AlInO$_3$ (space group R32); DFT-PBE; density: 5.778 g/cm³; mean nearest-neighbour (NN) spacing: 1.993 Å; lattice parameter a: 5.238 Å; unit-cell parameter c: 13.77 Å; mean bond length at the In site for 6-fold coordination: 2.200 Å
HfTiS4 (space group P2/m), sheet, 2 layers; PBE+D3(BJ); IP: 6.00 eV
Bi$_2$LiNaO$_6$ (space group R32); DFT-PBEsol (remark: doubtful: the cell and its end members may not have kept one structure); mixing enthalpy with respect to R$\bar{3}$c LiBiO$_3$ and R$\bar{3}$c NaBiO$_3$: 21.99 meV per atom
CoNiSi$_6$Ti (space group I4mm); PET-OMat-S (machine-learned potential); lowest zone-centre optic mode frequency (negative when imaginary): 138.4 cm⁻¹
GeSb$_2$Se$_4$ (space group R3m), sheet, 1 monolayer; rev-vdW-DF2 (remark: doubtful: the gap is so narrow that the bands may be crossed or inverted); calculated electronic band gap: 0.07 eV
NbMo3Se8 (space group Imm2), Bi substituting for Mo (site 2 of 2), 1 in 6; PBE+D3(BJ) (remark: doubtful: the average over energy may be far from the value at the Fermi level itself, and can even change the other way); density of electronic states g(E) within roughly 0.4 eV on either side of the Fermi level: 0.317 states/eV per atom
D023 ZrAl3 (space group I4/mmm), (100) surface, 10.0 Å film; DFT-PBE; density of electronic states g(E) within roughly 0.2 eV on either side of the Fermi level: 0.426 states/eV per atom
beta-Co, (110) face, 12.2 Å thin film; DFT-r2SCAN (remark: doubtful); workfunction: 4.52 eV; vs experiment: Co (fcc, Fm-3m): work function 5 eV
VNbO4 (space group Cmmm); DFT-PBEsol; density of electronic states g(E) within roughly 0.4 eV on either side of the Fermi level: 0.542 states/eV per atom; spin polarization around the Fermi energy: 81.05 %; largest local spin magnetic moment μ$_{spin}$: 1.450 μB
chalcopyrite CdGeAs2 (space group I-42d); PBE0 (remark: doubtful: the gap is so narrow that the bands may be crossed or inverted); calculated electronic band gap: 0.09 eV; vs experiment: band gap 0.57 eV
AlGaN$_2$ (space group P3m1); DFT-PBEsol; mean electronic dielectric constant ε$_∞$: 5.171; direction-averaged n(0): 2.274; birefringence (n$_e$ − n$_o$): 0.037; vs experiment: Al0.5Ga0.5N (alloy, P63mc): electronic permittivity 4.4 (film, in the basal plane, infrared ellipsometry)
Al$_6$TaTi (space group Cmmm), V$_{\mathrm{Ta}}^{0}$, relative to the pure elements, supercell of 32 atoms; rSCAN (remark: doubtful: it includes the strain energy of another functional's geometry); ΔE$_f$: 2.33 eV
GeSi$_4$Sn$_3$ (space group R3); optB86b-vdW (remark: doubtful: it includes the strain energy of another functional's geometry); mixing enthalpy with respect to R3 Sn$_3$Ge$_5$ and R3 Sn$_3$Si$_5$: 11.06 meV per atom
rutile O$_2$Sn, (110) face, 10.1 Å thin film; RPBE (remark: doubtful: it includes the strain energy of another functional's geometry); specific surface energy: 0.86 J/m^2
B1 CNb; optB88-vdW; density of electronic states g(E) within roughly 0.4 eV on either side of the Fermi level: 0.392 states/eV per atom
CHfNTi (space group P4/mmm), (110) face, 4.4 Å thin film; DFT-PBE; specific surface energy: 1.60 J/m^2
As$_2$Au$_2$P (space group C2/m); PET-OMat-S (machine-learned potential); volume: 22.1 Å3/atom
GeSiO4 (space group P21), (001) surface, 21.4 Å film; PBE+D3; IP: 8.18 eV
Bi$_3$SbSeTe$_5$ (space group P1), Pb$_{\mathrm{Bi}}$ (next to 1 Se and 5 Te), sublattice concentration 1/9; SevenNet-0+D3(BJ) (machine-learned potential); ΔE$_{sub}$: -0.12 eV
1T-PtSe2 (space group P-3m1); r2SCAN+rVV10; density of electronic states g(E) within roughly 0.2 eV on either side of the Fermi level: 0.194 states/eV per atom; average Fermi velocity: 4.719 10⁵ m/s
VSnS4 (space group P2/m), sheet, 1 layer; PBE+D3(BJ); net magnetic moment μ: 0.12 μ_B/atom
Ti3MoCo2 (space group Fmm2); PET-OMat-S (machine-learned potential); enthalpy of formation: -0.23 eV/atom
N$_5$Sc$_3$Y$_2$ (space group Immm), (010) face, 4.7 Å thin film; DFT-r2SCAN; calculated minimum direct energy gap: 0.927 eV
AgAsSr (space group P6$_3$/mmc), (11$\bar{2}$0) face, 4.4 Å thin film; DFT-r2SCAN; calculated electronic band gap: 0.88 eV